Crystal; Space group; System; Functional; Remark; Result; lab value
AlCaGaMg5; C2/c; -; DFT (r2SCAN); -; bulk modulus 41 GPa; -
Fe2In3; P-3m1; +2% (0001) biaxial strain, out-of-plane dimension fixed; WC; -; "density of states within about 0.2 eV of the Fermi level 0.425 states/eV per atom; spin polarisation near the Fermi level -40.79 %; largest spin moment on one atom 2.386 μB; energy relative to the unstrained cell 9.799 meV/atom; mean in-plane stress, positive in tension 4.049 GPa"; -
RbIrBiO6; P312; -; DFT (r2SCAN); -; formation energy -1.0 eV per atom; -
La2Ag2ZnCd; P-3m1; -; DFT (PBEsol); -; formation energy -0.3 eV per atom; -
In8RhU2; P4/mmm; -; DFT (PBEsol); not the ground state; "lattice constant a 4.587 Å; lattice constant c 11.91 Å; density 9.926 g/cm³; mean distance to the nearest neighbour 2.984 Å"; a = 4.606, c = 11.991 Å (tetragonal Ho2CoGa8-type, single crystal X-ray diffraction)
Rh3Te4; C2/m; using the Ti3Te4 cell parameters; DFT (PBEsol); -; calculated band gap 0.0 eV; unstrained Rh3Te4 (Cr3S4 type, C2/m): band gap 0 eV (metallic, no gap)
CuInSSe; P-4; -; PET-MAD-S 1.6 (machine-learned potential); without LO-TO splitting; highest zone-center phonon 306 cm⁻¹; -
AsGa3InSb3; P3m1; -; DFT (r2SCAN); -; formation energy -0.2 eV per atom; -
C26H12Br4FeO2S12; C2/c; +2% (001) biaxial strain, out-of-plane dimension fixed; r2SCAN+D3(BJ); -; magnetic moment 0.1 μB per atom; -
CoPd2RuGe8; C2; -; DFT (r2SCAN); -; density of states within about 0.4 eV of the Fermi level 0.316 states/eV per atom; -
Ca2Hf2S3O3; Fmm2; on the lattice of Ca2Ti2S3O3; GW (G0W0@r2SCAN); -; calculated smallest direct gap 3.596 eV; -
CoCu4Nb; F-43m; +3% (001) biaxial strain, out-of-plane dimension fixed; HSEsol; doubtful: the average over energy may be far from the value at the Fermi level itself, and can even change the other way; density of states within about 0.2 eV of the Fermi level 0.161 states/eV per atom; -
CaMn3SiGe3O12; R-3; -; PET-OMat-S (machine-learned potential); not the ground state; volume 10 Å³ per atom; -
Ag5Pd4; Immm; (100) biaxial strain, ε = -3%; PET-MAD-S 1.6 (machine-learned potential); -; volume 16 Å³ per atom; -
GeNi; I4/mmm; -; DFT (PBEsol); -; volume 14 Å³ per atom; GeNi (Pnma): volume 13.40 Å³/atom (diffraction)
S4TeZr; P2/m; -; r2SCAN+D3(BJ); doubtful; electron effective mass 0.51 electron masses; -
Se6Sn2Zr; P-31m; -; rev-vdW-DF2; -; formation energy -0.6 eV per atom; -
rock-salt ZnO; Fm-3m; -0.75% uniaxial strain along [001]; WC; -; calculated band gap 0.8 eV; unstrained ZnO (wurtzite, P63mc): band gap 3.37 eV
AlB2-type B2Cr; P6/mmm; (0001) biaxial strain, ε = -1.5%; PET-OMat-S (machine-learned potential); -; lowest optical phonon at the zone centre (negative if imaginary) 399.4 cm⁻¹; -
As4Ni2Pd2TiZr2; Pm; -; DFT (r2SCAN); -; volume 17 Å³ per atom; -
FeGe2F6; P-1; -1% biaxial strain in the (001) plane; rev-vdW-DF2; -; magnetic moment 0.4 μB per atom; -
BeZn4S3Se2; R3m; -; MACE-MPA-0 (machine-learned potential); without LO-TO splitting; highest zone-center phonon 547 cm⁻¹; -
Co2NiSi2; R3m; -; DFT (r2SCAN); -; "density 7.327 g/cm³; mean distance to the nearest neighbour 2.291 Å; lattice constant a 3.783 Å; lattice constant c 12.76 Å; mean distance from the Si site to its 14 nearest neighbours 2.555 Å"; -
AlCoS7Y3; P63; -; DFT (r2SCAN); doubtful: it includes the strain energy of another functional's geometry; formation energy -1.8 eV per atom; -